First-principles data

CrMn₃P₄ [Pm] | DFT-PBE | net moment: 0.69 μB/atom
PBrCl₃ [P2₁] | r²SCAN+D4 | net moment: 0.00 μB/atom
Li₂CoFe₄O₈ [P1] | r²SCAN+U | net moment: 0.20 μB/atom
Sr₃SiO₅ [P4/ncc] | DFT-r2SCAN | net moment: 0.00 μB/atom
Ra2FeRuO6 [R3m] | r²SCAN+U | net moment: 0.00 μB/atom
CaGaSn [P6₃/mmc] | DFT-r2SCAN | net moment: 0.00 μB/atom
WOsPt [P2₁/m] | DFT-r2SCAN | net moment: 0.00 μB/atom
GeS₂Br₆F₆ [R3̄m] | r²SCAN+D4 | net moment: 0.00 μB/atom
NaCaBiI6 [P312] | vdW-DF-cx | net moment: 0.00 μB/atom
SiO₂ [Ima2] | DFT-r2SCAN | net moment: 0.00 μB/atom
RbNb₂MoRe₃Te₆ [Pm] | DFT-r2SCAN | net moment: 0.00 μB/atom
MgNi2H4 [I4/mmm] | DFT-r2SCAN | net moment: 0.00 μB/atom
SbNS2F6 [C2/m] | r²SCAN+D4 | net moment: 0.00 μB/atom
NH₄B₅O₈·4H₂O [I4̄] | r²SCAN+rVV10 | net moment: 0.00 μB/atom
YMnO₃ [P2₁/m] | r²SCAN+U | net moment: 0.00 μB/atom; vs experiment: YMnO3 (hexagonal, P63cm): saturation moment per atom 0.04 μB (in a saturating field, average per Mn over oxygen-deficient strained film on Al2O3 with coexisting ferromagnetic and antiferromagnetic regions, SQUID magnetometry)
orthorhombic SrRuO₃ | DFT-PBE | net moment: 0.40 μB/atom; vs experiment: saturation moment per atom 0.28 μB (orthorhombic distorted perovskite (GdFeO3 type), high-field magnetization)